Simulation summary

- ScPO4 (I41/a): DD-r²SCANH computed band gap 7.4 eV [lab value: ScPO4 (I41/amd): optical gap = 7.0 eV (single crystal, excitonic)]